Relaxed structures from a DFT study of interstitial Pd in Te (P3121)

They can include metastable forms and reference structures, such as a clean host or a free molecule. Learned potentials proposed many of the starting structures, and made any amorphous part.

A periodic cell (PdTe54), relaxed in r2SCAN+rVV10 with forces of up to 0.13 eV/Å left:
55
Lattice="-13.4167 0 0 -6.7084 -11.6192 0 -6.7084 3.8731 11.8911" pbc="T T T"
Te -18.523 -8.826 0.018
Te -14.043 -8.802 0.015
Te -16.266 -4.956 0.018
Te -11.813 -4.93 0.014
Te -5.082 -1.06 0.027
Te -7.287 -4.913 0.077
Te -12.244 0.003 1.928
Te -16.716 -7.747 1.984
Te -12.263 -7.725 1.991
Te -7.772 -7.737 1.975
Te -14.487 -3.875 1.993
Te -10.009 -3.834 1.968
Te -5.494 -3.827 2.018
Te -7.772 0.012 1.982
Te -3.284 0.037 1.987
Te -18.461 -6.72 3.938
Te -14.028 -6.702 3.947
Te -9.534 -6.624 3.874
Te -16.238 -2.857 3.947
Te -11.767 -2.805 3.937
Te -7.3 -2.782 3.948
Te -13.979 1.048 3.877
Te -9.536 1.03 3.938
Te -5.081 1.048 3.927
Te -9.605 -8.756 5.886
Te -11.804 -4.914 5.949
Te -7.324 -4.888 5.936
Te -5.108 -1.061 5.94
Te -14.004 -1.039 5.924
Te -18.58 -8.834 5.954
Te -14.059 -8.812 5.954
Te -16.285 -4.964 5.957
Te -9.539 -1.067 5.956
Pd -14.285 1.355 7.109
Te -16.75 -7.754 7.936
Te -12.285 -7.731 7.933
Te -14.494 -3.88 7.931
Te -10.032 -3.855 7.942
Te -18.966 -3.844 7.929
Te -7.74 0.006 7.927
Te -16.762 0.052 7.936
Te -21.235 -7.654 7.957
Te -12.17 -0.013 8.043
Te -23.022 -6.673 9.918
Te -18.487 -6.704 9.903
Te -14.052 -6.686 9.869
Te -20.723 -2.821 9.89
Te -16.233 -2.819 9.89
Te -11.792 -2.836 9.909
Te -9.499 1.03 9.902
Te -18.523 1.06 9.913
Te -13.969 1.057 9.994
Te -16.278 -4.917 11.885
Te -16.287 2.796 11.888
Te -7.367 2.816 11.878

A periodic cell (PdTe54), relaxed in r2SCAN+rVV10 with forces of up to 0.22 eV/Å left:
55
Lattice="-13.4167 0 0 -6.7084 -11.6192 0 -6.7084 3.8731 11.8911" pbc="T T T"
Te -9.563 -8.786 0.007
Te -5.142 -8.801 0.041
Te -7.325 -4.96 0.005
Te -9.559 -1.127 0.034
Te -5.109 -1.049 0.008
Te -0.655 -1.048 0.013
Te -9.963 -3.883 1.921
Te -16.763 -7.667 1.978
Te -12.236 -7.729 1.998
Te -7.802 -7.704 2
Te -14.52 -3.859 1.963
Te -5.586 -3.825 2.007
Te -3.324 0.037 1.992
Te -12.287 0.112 1.951
Te -7.741 0.062 1.956
Te -16.192 -10.341 3.82
Te -11.756 -2.812 3.779
Te -14.031 -6.702 3.926
Te -16.236 -2.804 3.935
Te -14.044 1.119 3.924
Te -9.601 -6.677 3.959
Te -18.55 -6.613 3.968
Te -7.369 -2.824 3.96
Te -5.073 1.071 3.951
Pd -10.122 -3.062 5.752
Te -18.529 -8.736 5.943
Te -16.245 -4.904 5.947
Te -14.031 -1.012 5.921
Te -14.019 -8.772 5.96
Te -9.58 -8.802 5.955
Te -11.791 -5.015 5.965
Te -7.358 -4.928 5.958
Te -5.087 -1.039 5.957
Te -9.492 -0.579 6.045
Te -21.199 -7.744 7.94
Te -16.726 -7.693 7.925
Te -18.901 -3.857 7.927
Te -14.416 -3.855 7.91
Te -16.663 0.004 7.916
Te -12.283 0.071 7.92
Te -12.245 -7.773 7.965
Te -7.617 0.175 8.036
Te -9.912 -3.967 8.171
Te -22.956 -6.785 9.933
Te -18.488 -6.68 9.887
Te -14.021 -6.706 9.883
Te -20.606 -2.817 9.922
Te -16.197 -2.825 9.863
Te -11.789 -2.822 9.922
Te -18.419 1.025 9.902
Te -14.028 1.041 9.906
Te -9.509 1.13 9.914
Te -20.727 -4.94 11.889
Te -18.478 -1.119 11.868
Te -9.6 -1.023 11.876

A periodic cell (PdTe117, charge +1, atomic moments summing to 0.7 μB), relaxed in r2SCAN+rVV10:
118
Lattice="11.1806 11.6192 5.9455 -11.1806 11.6192 -5.9455 -6.7084 11.6192 11.8911" pbc="T T T"
Te -10.045 11.598 -3.953
Te -5.066 8.776 -1.976
Te -5.026 16.549 -1.961
Te -7.348 12.658 -1.91
Te -9.608 16.555 -1.907
Te -5.052 6.694 0.016
Te -0.581 6.711 0.004
Te -7.307 10.585 0.034
Te -2.815 10.58 0.005
Te -9.56 14.474 0.028
Te -5.051 14.469 0.015
Te -0.579 14.451 0.019
Te -7.305 18.327 -0.005
Te -2.825 18.34 0.004
Te -11.778 18.354 0.003
Te -0.624 22.181 0.001
Te -1.06 3.86 1.995
Te 3.44 3.924 2.011
Te -3.265 7.742 1.982
Te 1.204 7.738 1.976
Te -5.508 11.627 1.992
Te -1.02 11.616 1.977
Te 3.45 11.611 1.972
Te -12.236 15.497 1.984
Te -7.751 15.497 1.994
Te -3.268 15.509 1.989
Te 1.205 15.492 1.998
Te -14.443 19.363 1.978
Te -9.974 19.367 1.983
Te -5.514 19.36 1.974
Te -1.041 19.366 1.992
Te 3.435 19.364 1.988
Te -3.28 23.23 1.974
Te -0.587 8.804 3.947
Te -2.814 12.668 3.948
Te -2.844 4.933 3.966
Te -5.062 8.787 3.957
Te 3.892 8.777 3.951
Te -7.305 12.665 3.964
Te 1.66 12.655 3.952
Te 6.132 12.652 3.95
Te -9.546 16.538 3.97
Te -5.075 16.545 3.956
Te 3.893 16.527 3.969
Te -0.596 16.551 3.959
Te -11.77 20.412 3.967
Te -7.299 20.404 3.962
Te -2.841 20.42 3.951
Te 1.643 20.422 3.959
Te -5.069 24.285 3.956
Te -0.634 24.283 3.964
Te -7.327 10.571 5.919
Te -2.807 10.581 5.909
Te 1.67 10.564 5.931
Te 6.135 10.577 5.932
Te 3.9 14.443 5.947
Te -5.064 14.458 5.937
Te -0.569 14.466 5.937
Te 8.353 14.454 5.947
Te -7.298 18.334 5.949
Te -2.852 18.329 5.932
Te 1.652 18.341 5.941
Te -14.063 22.201 5.931
Te -5.059 22.208 5.944
Te -0.603 22.206 5.944
Te -2.847 26.092 5.949
Te -9.54 14.456 5.953
Te -11.767 18.344 5.952
Te -9.525 22.226 5.95
Te -7.268 26.091 5.957
Pd -13.709 24.95 6.389
Te -0.951 11.565 7.841
Te -5.554 11.594 7.909
Te 3.465 11.586 7.907
Te -7.751 15.488 7.929
Te -3.278 15.522 7.894
Te 1.235 15.514 7.874
Te 5.683 15.48 7.925
Te -9.982 19.372 7.933
Te -5.511 19.363 7.931
Te -1.061 19.37 7.899
Te 3.434 19.36 7.925
Te -7.732 23.235 7.933
Te 1.18 23.243 7.926
Te -3.279 23.25 7.92
Te -5.481 27.112 7.938
Te -12.265 23.246 8
Te -9.835 27.193 8.02
Te -2.872 12.595 9.745
Te -0.536 16.673 9.815
Te -7.324 12.642 9.904
Te 1.686 12.658 9.882
Te -9.531 16.536 9.905
Te -5.042 16.549 9.885
Te 3.894 16.534 9.907
Te -7.299 20.404 9.91
Te -2.835 20.418 9.896
Te 1.633 20.428 9.888
Te -9.5 24.278 9.929
Te -5.055 24.287 9.908
Te -0.606 24.291 9.906
Te -7.276 28.162 9.929
Te -2.828 28.161 9.921
Te -5.067 31.999 9.914
Te -0.297 14.627 11.806
Te -5.032 14.455 11.898
Te -2.803 18.331 11.883
Te 6.136 18.33 11.889
Te 1.677 18.377 11.886
Te -5.049 22.204 11.885
Te -0.595 22.209 11.882
Te -2.821 26.083 11.899
Te -5.06 29.94 11.906
Te -1.02 19.367 13.86
Te 3.457 19.381 13.87
Te 1.208 23.221 13.859
Te -1.027 27.111 13.873
Te 1.652 20.411 15.846

A periodic cell (PdTe117, charge +2), relaxed in r2SCAN+rVV10:
118
Lattice="11.1806 11.6192 5.9455 -11.1806 11.6192 -5.9455 -6.7084 11.6192 11.8911" pbc="T T T"
Te -10.007 11.642 -3.968
Te -5.063 8.76 -1.956
Te -7.296 12.633 -1.976
Te -9.539 16.536 -1.969
Te -5.053 16.505 -1.979
Te -5.076 6.691 0.007
Te -0.597 6.711 0.015
Te -7.293 10.58 0.015
Te -2.839 10.585 0.013
Te -5.021 14.437 -0.01
Te -0.605 14.429 -0.003
Te -9.542 14.468 0.016
Te -7.287 18.316 0.013
Te -2.844 18.335 0.022
Te -11.758 18.359 0.006
Te -0.608 22.235 -0.002
Te -7.66 15.429 1.938
Te -9.925 19.395 1.932
Te -1.048 3.866 1.998
Te 3.417 3.866 1.991
Te -3.302 7.729 1.991
Te 1.176 7.749 2
Te -5.478 11.587 1.979
Te -1.059 11.613 1.999
Te 3.441 11.6 2.019
Te -12.077 15.493 1.97
Te -3.256 15.471 1.983
Te 1.156 15.495 1.977
Te -14.502 19.356 2.011
Te -5.509 19.36 1.989
Te 3.335 19.6 1.974
Te -3.299 23.259 1.993
Te -1.161 19.411 2.063
Te -9.416 16.46 3.929
Te 3.878 16.507 3.944
Te -11.677 20.478 3.906
Te -0.602 24.335 3.929
Te -2.823 4.916 3.99
Te -5.072 8.757 3.984
Te -0.616 8.792 3.973
Te 3.875 8.761 3.988
Te -7.285 12.604 3.965
Te -2.847 12.632 3.987
Te 1.634 12.672 3.975
Te 6.112 12.656 3.975
Te -5.05 16.515 3.953
Te -0.612 16.53 3.965
Te -7.29 20.406 3.966
Te -2.937 20.441 4.025
Te -5.064 24.305 3.976
Te 1.39 20.525 4.231
Te -11.337 18.379 5.828
Te 1.641 10.613 5.947
Te -5.065 14.469 5.943
Te -0.589 14.464 5.933
Te 3.874 14.476 5.941
Te -14.027 22.224 5.938
Te -9.527 22.239 5.937
Te -0.579 22.222 5.944
Te -7.35 26.056 5.919
Te -7.305 10.562 5.964
Te -2.853 10.566 5.96
Te 6.11 10.593 5.959
Te -9.511 14.436 5.953
Te 8.338 14.45 5.956
Te -2.864 18.348 5.978
Te -7.259 18.362 5.959
Te 1.575 18.378 6.024
Te -5.076 22.241 5.957
Te -2.757 26.121 5.976
Te -5.521 11.638 7.935
Te -1.061 11.614 7.934
Te 3.428 11.646 7.919
Te -7.741 15.495 7.937
Te -3.287 15.502 7.929
Te 1.193 15.495 7.922
Te 5.648 15.504 7.937
Te -5.494 19.396 7.949
Te -12.235 23.24 7.92
Te -3.281 23.239 7.938
Te 1.272 23.229 7.949
Te -7.76 23.258 7.93
Te -9.999 27.091 7.92
Te -5.589 27.075 7.903
Te -1.075 19.38 7.959
Te 3.419 19.369 7.971
Te -9.846 19.467 8.055
Te -7.313 12.672 9.916
Te -2.843 12.668 9.914
Te 1.628 12.664 9.899
Te -9.529 16.508 9.927
Te -5.066 16.529 9.914
Te -0.603 16.516 9.91
Te 3.859 16.525 9.92
Te -7.303 20.415 9.937
Te -0.558 24.207 9.925
Te -9.548 24.263 9.917
Te -2.905 27.921 9.915
Te -7.326 28.114 9.911
Te -5.105 32.121 9.853
Te -2.849 20.403 9.956
Te 1.633 20.375 9.952
Te -5.064 24.262 9.954
Te -5.073 14.47 11.894
Te -0.621 14.454 11.887
Te -2.834 18.325 11.914
Te 1.617 18.305 11.92
Te 6.103 18.316 11.909
Te -5.068 22.21 11.917
Te -0.578 22.172 11.914
Pd -2.664 29.544 11.948
Te -2.824 25.902 11.955
Te -5.203 30.135 11.957
Te -1.048 19.352 13.896
Te 3.399 19.357 13.892
Te 1.201 23.24 13.889
Te -1.042 27.048 13.893
Te 1.625 20.397 15.878

A periodic cell (PdTe117), relaxed in r2SCAN+rVV10:
118
Lattice="11.1806 11.6192 5.9455 -11.1806 11.6192 -5.9455 -6.7084 11.6192 11.8911" pbc="T T T"
Te -9.993 11.62 -3.957
Te -7.316 12.662 -1.977
Te -9.54 16.513 -1.968
Te -5.072 16.525 -1.989
Te -5.201 8.794 -1.896
Te -7.325 10.605 0.019
Te -2.878 10.615 0.035
Te -0.614 14.445 -0.007
Te -9.552 14.451 0.014
Te -5.07 14.459 -0.008
Te -11.787 18.32 0.009
Te -7.313 18.334 -0.01
Te -2.82 18.32 -0.003
Te -0.592 22.209 0.001
Te -5.123 6.706 0.05
Te -0.555 6.664 0.097
Te -5.503 19.367 1.94
Te -1.046 3.845 2.009
Te 3.421 3.866 1.986
Te -3.304 7.737 1.993
Te 1.218 7.728 2.046
Te -5.534 11.631 1.999
Te -1.067 11.62 1.993
Te 3.447 11.646 2.006
Te -12.234 15.471 1.983
Te -7.761 15.485 1.988
Te -3.276 15.479 1.966
Te 1.163 15.484 1.979
Te -14.477 19.355 1.976
Te -10.009 19.362 1.982
Te -1.047 19.359 1.98
Te 3.373 19.363 1.981
Te -3.268 23.223 1.986
Te -11.818 20.37 3.945
Te -7.274 20.417 3.891
Te -2.842 4.893 3.976
Te -5.085 8.775 3.974
Te -0.6 8.771 3.986
Te 3.889 8.788 3.967
Te -7.317 12.661 3.989
Te -2.851 12.655 3.975
Te 1.628 12.664 3.968
Te 6.12 12.668 3.98
Te -9.574 16.491 3.951
Te -5.05 16.534 3.958
Te -0.614 16.535 3.961
Te 3.849 16.53 3.962
Te -2.828 20.393 3.97
Te 1.603 20.409 3.968
Te -5.049 24.273 3.96
Te -0.604 24.27 3.973
Te 1.636 10.595 5.944
Te -0.615 14.464 5.942
Te 3.858 14.467 5.946
Te -11.924 18.25 5.87
Te -7.267 18.355 5.866
Te -14.024 22.194 5.938
Te -9.583 22.214 5.889
Te -5.023 22.217 5.939
Te -7.312 26.072 5.93
Te -2.841 26.062 5.946
Te -7.308 10.593 5.96
Te -2.842 10.584 5.953
Te 6.124 10.589 5.951
Te 8.36 14.442 5.962
Te -9.545 14.461 5.961
Te -5.08 14.483 5.953
Te -2.81 18.338 5.96
Te 1.62 18.336 5.95
Te -0.6 22.205 5.963
Pd -7.965 20.44 7.401
Te -5.522 11.626 7.936
Te -1.054 11.62 7.932
Te 3.417 11.642 7.916
Te -7.773 15.513 7.945
Te -3.298 15.503 7.936
Te 1.162 15.522 7.912
Te 5.648 15.486 7.926
Te -1.022 19.366 7.94
Te 3.4 19.359 7.944
Te -12.245 23.212 7.932
Te -7.777 23.209 7.917
Te -3.255 23.24 7.935
Te -10.002 27.095 7.922
Te -5.529 27.09 7.92
Te -10.263 19.248 7.975
Te -5.496 19.415 7.991
Te 1.18 23.238 7.951
Te -7.303 12.665 9.916
Te -2.843 12.653 9.912
Te 1.627 12.722 9.852
Te -9.552 16.526 9.946
Te -5.079 16.535 9.923
Te -0.612 16.536 9.913
Te 3.854 16.525 9.899
Te -2.796 20.396 9.931
Te 1.625 20.405 9.929
Te -9.581 24.26 9.916
Te -5.057 24.259 9.918
Te -0.609 24.27 9.933
Te -7.318 28.128 9.9
Te -2.86 28.112 9.901
Te -5.088 32.01 9.902
Te -7.272 20.416 10.082
Te -5.076 14.457 11.902
Te -0.605 14.453 11.884
Te -2.822 18.332 11.909
Te 1.633 18.327 11.896
Te 6.093 18.322 11.891
Te -5.045 22.212 11.919
Te -0.593 22.208 11.92
Te -2.854 26.049 11.9
Te -5.104 29.942 11.884
Te -1.031 19.365 13.885
Te 3.421 19.356 13.873
Te 1.197 23.247 13.894
Te -1.071 27.113 13.87
Te 1.65 20.395 15.862

A periodic cell (PdTe117), relaxed in r2SCAN+rVV10:
118
Lattice="11.1806 11.6192 5.9455 -11.1806 11.6192 -5.9455 -6.7084 11.6192 11.8911" pbc="T T T"
Te -9.984 11.615 -3.967
Te -5.082 8.805 -1.988
Te -7.322 12.674 -1.986
Te -9.545 16.532 -1.974
Te -5.087 16.546 -1.978
Te -5.066 6.733 -0.005
Te -0.58 6.707 0.015
Te -7.312 10.591 0.004
Te -2.856 10.586 0.038
Te -9.534 14.453 0.017
Te -5.086 14.479 0.021
Te -0.631 14.475 0.034
Te -11.772 18.319 0.008
Te -7.314 18.33 0.013
Te -2.841 18.341 -0.001
Te -0.572 22.198 -0.007
Te -3.263 23.242 1.938
Te -1.02 3.859 1.98
Te 3.429 3.877 1.986
Te 1.199 7.708 2.017
Te -3.277 7.752 1.973
Te -5.521 11.613 1.991
Te -1.052 11.61 1.996
Te 3.472 11.613 2.044
Te -12.194 15.485 1.992
Te -7.755 15.489 2
Te -3.293 15.502 1.996
Te 1.178 15.49 1.993
Te -9.985 19.347 1.989
Te -14.46 19.351 1.969
Te -5.521 19.36 1.986
Te -1.028 19.351 1.96
Te 3.421 19.36 1.978
Te -2.8 4.921 3.95
Te -5.07 8.805 3.948
Te -2.802 20.413 3.95
Te -5.03 24.293 3.9
Te -0.599 8.772 3.974
Te 3.874 8.781 3.973
Te -7.307 12.66 3.975
Te -2.839 12.665 3.971
Te 1.644 12.656 3.985
Te 6.137 12.671 3.964
Te -9.543 16.534 3.98
Te -5.081 16.542 3.981
Te -0.608 16.535 3.972
Te 3.87 16.544 3.96
Te -11.793 20.381 3.955
Te -7.327 20.381 3.958
Te 1.63 20.417 3.952
Te -0.585 24.276 3.967
Te -2.839 10.584 5.949
Te 6.116 10.587 5.932
Te 3.879 14.471 5.942
Te 8.369 14.465 5.948
Te 1.628 18.344 5.942
Te -9.645 22.15 5.89
Te -14.029 22.201 5.941
Te -5.014 22.214 5.878
Te -7.368 26.148 5.878
Te -2.798 26.108 5.94
Te -7.297 10.579 5.953
Te 1.639 10.579 5.96
Te -9.533 14.465 5.969
Te -5.069 14.468 5.959
Te -0.599 14.458 5.957
Te -11.78 18.315 5.958
Te -7.299 18.337 5.967
Te -2.836 18.353 5.951
Te -0.565 22.211 5.958
Pd -5.626 24.433 7.258
Te -5.509 11.61 7.93
Te -1.05 11.614 7.925
Te 3.422 11.616 7.931
Te -7.743 15.501 7.942
Te -3.283 15.498 7.934
Te 1.187 15.501 7.929
Te 5.665 15.52 7.906
Te -10 19.374 7.929
Te -5.519 19.378 7.948
Te -1.061 19.373 7.94
Te 3.409 19.41 7.909
Te -12.256 23.237 7.924
Te -7.937 23.179 7.947
Te 1.224 23.234 7.937
Te -10.011 27.104 7.934
Te -5.559 27.122 7.933
Te -3.247 23.261 7.994
Te 3.877 16.633 9.825
Te 1.608 12.646 9.889
Te -7.293 12.661 9.908
Te -2.844 12.658 9.904
Te -9.529 16.55 9.915
Te -5.067 16.547 9.915
Te -0.606 16.537 9.907
Te -7.3 20.413 9.935
Te -2.841 20.41 9.931
Te 1.626 20.425 9.911
Te -0.558 24.273 9.927
Te -2.813 28.143 9.916
Te -7.368 28.154 9.939
Te -5.069 32.014 9.897
Te -9.635 24.292 9.969
Te -5.045 24.264 10.039
Te -5.056 14.465 11.893
Te -0.607 14.459 11.892
Te -2.831 18.319 11.911
Te 1.642 18.331 11.885
Te 6.118 18.344 11.868
Te -0.577 22.199 11.911
Te -2.81 26.081 11.91
Te -5.07 29.944 11.889
Te -5.017 22.164 11.998
Te 3.426 19.349 13.869
Te -1.044 19.357 13.882
Te 1.214 23.233 13.882
Te -1.026 27.129 13.887
Te 1.645 20.412 15.845

A periodic cell (PdTe54), relaxed in r2SCAN+rVV10 with forces of up to 0.14 eV/Å left:
55
Lattice="-13.4167 0 0 -6.7084 -11.6192 0 -6.7084 3.8731 11.8911" pbc="T T T"
Te -14.022 -8.825 0.018
Te -9.544 -8.776 0.005
Te -5.063 -8.756 0
Te -7.277 -4.925 0.023
Te -9.592 -1.069 0.016
Te -5.089 -1.057 0.014
Pd -12.11 -2.548 1.222
Te -16.703 -7.702 1.99
Te -12.236 -7.74 1.995
Te -7.774 -7.715 2
Te -5.478 -3.853 1.994
Te -14.539 -3.823 1.999
Te -7.774 0.012 1.994
Te -3.309 0.026 1.988
Te -12.251 0.103 2.014
Te -9.913 -3.854 2.085
Te -18.461 -6.676 3.947
Te -5.078 1.074 3.926
Te -13.971 -6.682 3.956
Te -9.534 -6.693 3.961
Te -16.282 -2.794 3.974
Te -7.245 -2.827 3.962
Te -14.042 1.085 3.97
Te -9.51 1.062 3.962
Te -11.697 -2.801 4.059
Te -14.015 -8.782 5.945
Te -14.023 -1.06 5.946
Te -5.102 -1.038 5.941
Te -22.971 -8.814 5.958
Te -18.484 -8.784 5.962
Te -20.713 -4.941 5.967
Te -16.269 -4.913 5.965
Te -11.727 -4.915 6.028
Te -9.527 -1.047 5.976
Te -21.164 -7.737 7.93
Te -16.706 -7.712 7.94
Te -12.212 -7.72 7.926
Te -18.928 -3.868 7.944
Te -14.456 -3.826 7.913
Te -16.686 0.022 7.88
Te -12.214 0.019 7.933
Te -7.738 0.049 7.939
Te -9.939 -3.824 7.968
Te -13.975 -6.609 9.828
Te -18.426 1.073 9.832
Te -22.905 -6.71 9.889
Te -18.473 -6.694 9.896
Te -20.686 -2.854 9.893
Te -16.212 -2.795 9.883
Te -11.748 -2.778 9.897
Te -13.977 1.038 9.894
Te -9.538 1.057 9.878
Te -7.348 2.875 11.841
Te -9.576 -1.062 11.884
Te -18.455 -1.024 11.859

A periodic cell (PdTe117), relaxed in r2SCAN+rVV10:
118
Lattice="11.1806 11.6192 5.9455 -11.1806 11.6192 -5.9455 -6.7084 11.6192 11.8911" pbc="T T T"
Te -9.971 11.624 -3.968
Te -5.06 8.815 -1.95
Te -7.326 12.681 -1.975
Te -9.519 16.536 -1.982
Te -5.047 16.539 -1.988
Te -11.782 18.318 -0.052
Te -5.061 6.725 0.018
Te -0.545 6.724 0.009
Te -7.311 10.593 -0.004
Te -2.792 10.613 0.01
Te -9.542 14.477 0.016
Te -5.063 14.47 0.004
Te -0.563 14.49 0.016
Te -7.268 18.32 0.006
Te -2.818 18.34 0.008
Te -0.572 22.199 0.003
Te -9.986 19.333 1.887
Te -1.02 3.864 1.989
Te 3.456 3.881 1.981
Te -3.272 7.755 1.984
Te 1.239 7.753 1.989
Te -5.517 11.628 1.974
Te -1.016 11.646 1.991
Te 3.472 11.625 2.009
Te -12.226 15.484 1.99
Te -7.764 15.503 1.998
Te -3.283 15.504 1.979
Te 1.223 15.522 1.985
Te -14.479 19.336 1.954
Te -5.52 19.362 2.012
Te -1.026 19.384 1.976
Te 3.502 19.379 1.958
Te -3.269 23.211 2.002
Te -11.801 20.406 3.791
Te -0.573 8.804 3.94
Te -2.823 12.694 3.943
Te -0.584 16.575 3.932
Te 1.677 20.429 3.926
Te -2.827 4.898 3.953
Te -5.063 8.802 3.956
Te 3.908 8.787 3.965
Te 6.135 12.643 3.982
Te -7.301 12.67 3.953
Te 1.673 12.689 3.965
Te -9.577 16.537 3.983
Te 3.908 16.533 3.955
Te -5.076 16.551 3.972
Te -7.35 20.378 3.993
Te -2.82 20.413 3.957
Te -5.06 24.284 3.965
Te -0.583 24.287 3.956
Pd -10.07 20.188 5.699
Te -7.292 10.591 5.944
Te -2.821 10.615 5.929
Te 1.666 10.604 5.934
Te -9.529 14.449 5.95
Te -5.061 14.466 5.945
Te -0.606 14.489 5.917
Te 3.891 14.463 5.943
Te -2.81 18.332 5.939
Te 1.667 18.364 5.913
Te -13.976 22.244 5.926
Te -0.587 22.216 5.943
Te -2.815 26.07 5.944
Te -7.248 26.155 5.94
Te 6.136 10.554 5.967
Te 8.375 14.382 5.987
Te -11.765 18.249 5.973
Te -7.27 18.305 5.978
Te -5.057 22.221 5.958
Te -9.488 22.671 6.036
Te -5.501 11.62 7.917
Te 3.453 11.642 7.9
Te -1.058 11.71 7.876
Te -7.738 15.462 7.935
Te -3.276 15.51 7.918
Te 1.177 15.55 7.879
Te 5.677 15.503 7.913
Te -5.445 19.358 7.934
Te -1.018 19.377 7.908
Te 3.434 19.391 7.912
Te -3.238 23.232 7.925
Te 1.195 23.245 7.925
Te -12.235 23.299 7.932
Te -9.961 27.13 7.917
Te -5.466 27.145 7.939
Te -7.583 23.386 8.036
Te -9.903 19.244 8.132
Te 1.691 12.886 9.774
Te -7.281 12.649 9.908
Te -2.834 12.705 9.889
Te -5.049 16.538 9.911
Te -0.604 16.586 9.892
Te 3.895 16.585 9.884
Te -7.182 20.43 9.94
Te -2.793 20.408 9.899
Te 1.643 20.427 9.898
Te -5.013 24.275 9.939
Te -0.586 24.281 9.912
Te -2.847 28.103 9.919
Te -7.277 28.174 9.912
Te -5.043 32.029 9.9
Te -9.52 16.44 9.951
Te -9.489 24.333 9.956
Te -5.045 14.467 11.899
Te -0.577 14.515 11.873
Te -2.798 18.339 11.895
Te 6.097 18.329 11.867
Te 1.661 18.351 11.886
Te -5.021 22.187 11.917
Te -0.579 22.205 11.898
Te -2.829 26.031 11.913
Te -5.021 29.969 11.899
Te -1.01 19.37 13.874
Te 3.445 19.37 13.871
Te 1.209 23.235 13.878
Te -1.038 27.031 13.899
Te 1.657 20.41 15.853

A periodic cell (PdTe54, charge +1, atomic moments summing to 0.7 μB), relaxed in r2SCAN+rVV10 with forces of up to 0.17 eV/Å left:
55
Lattice="-13.4167 0 0 -6.7084 -11.6192 0 -6.7084 3.8731 11.8911" pbc="T T T"
Te -14.027 -8.779 0.032
Te -16.227 -4.907 0.005
Te -11.787 -4.927 0.014
Te -14.031 -1.071 0.031
Te -5.075 -1.057 0.017
Te -9.561 -1.039 0.005
Pd -5.713 -6.61 1.47
Te -12.245 -7.725 2.011
Te -9.996 -3.86 1.99
Te -14.453 -3.847 2.007
Te -5.566 -3.848 1.985
Te -12.244 0.03 1.993
Te -7.783 0.019 1.984
Te -3.306 0.005 2.007
Te -8.021 -7.849 2.051
Te -16.655 -7.645 2.081
Te -11.761 -2.8 3.93
Te -9.524 1.06 3.949
Te -13.982 -6.682 3.978
Te -9.649 -6.644 4.027
Te -16.213 -2.813 3.965
Te -7.321 -2.81 3.958
Te -14.004 1.007 3.979
Te -5.061 1.051 3.961
Te -18.419 -6.679 4.14
Te -11.797 -4.912 5.944
Te -14.033 -8.805 5.98
Te -9.603 -8.796 5.986
Te -16.241 -4.921 5.999
Te -7.342 -4.916 5.971
Te -18.495 -1.066 5.963
Te -14.031 -1.097 5.964
Te -9.548 -1.054 5.95
Te -18.477 -8.855 6.06
Te -21.216 -7.693 7.913
Te -18.93 -3.857 7.949
Te -9.961 -3.847 7.889
Te -16.71 0.012 7.941
Te -12.224 0.011 7.937
Te -7.75 0.01 7.932
Te -16.682 -7.724 7.988
Te -12.247 -7.726 7.954
Te -14.481 -3.857 7.983
Te -11.707 -2.754 9.81
Te -13.991 1.115 9.841
Te -22.95 -6.656 9.908
Te -18.486 -6.689 9.898
Te -14.019 -6.716 9.908
Te -20.693 -2.814 9.901
Te -16.289 -2.837 9.898
Te -18.468 1.051 9.89
Te -9.492 1.058 9.894
Te -11.753 -4.829 11.839
Te -14.085 -1.036 11.837
Te -16.412 -5.01 11.858

A periodic cell (PdTe54, charge +2), relaxed in r2SCAN+rVV10:
55
Lattice="-13.4167 0 0 -6.7084 -11.6192 0 -6.7084 3.8731 11.8911" pbc="T T T"
Te -16.267 -4.941 0.03
Te -11.78 -4.919 0.036
Te -7.288 -4.926 0.004
Te -5.064 -1.088 0.043
Te -0.666 -1.118 0.011
Pd -16.082 -9.15 0.057
Te -9.546 -8.781 0.076
Te -5.239 -8.695 0.13
Te -9.601 -1.272 0.088
Te -16.851 -7.612 2.032
Te -14.478 -3.848 2.008
Te -5.49 -3.823 1.98
Te -7.761 -0.096 2.017
Te -12.325 -0.004 1.993
Te -3.27 0.013 2.017
Te -12.106 -7.655 2.105
Te -7.87 -7.669 2.098
Te -10.036 -3.857 2.05
Te -14.015 -6.722 3.949
Te -7.254 -2.688 3.868
Te -16.237 -2.786 3.951
Te -11.81 -2.787 3.976
Te -9.547 0.965 3.954
Te -14.06 1.07 3.95
Te -5.003 1.081 3.988
Te -9.642 -6.663 4.072
Te -18.79 -6.441 4.277
Te -14.046 -8.88 5.928
Te -20.622 -4.87 5.944
Te -18.63 -8.738 6.047
Te -16.214 -4.897 5.994
Te -11.859 -4.923 5.993
Te -9.564 -1.088 5.963
Te -18.446 -1.024 5.965
Te -14.037 -1.049 5.961
Te -22.913 -8.802 6.065
Te -16.663 -7.794 7.899
Te -12.328 -7.781 7.909
Te -18.723 -3.812 7.943
Te -12.236 0.026 7.934
Te -21.054 -7.747 8
Te -10.123 -3.882 7.974
Te -14.445 -3.831 7.968
Te -16.663 0.032 7.969
Te -7.736 -0.015 7.951
Te -20.556 -2.774 9.832
Te -23.063 -6.934 9.948
Te -18.363 -6.751 9.88
Te -14.058 -6.751 9.886
Te -16.233 -2.795 9.919
Te -11.83 -2.728 9.913
Te -18.466 1.05 9.909
Te -9.515 1.014 9.908
Te -13.988 1.057 9.903
Te -20.275 -4.913 11.783
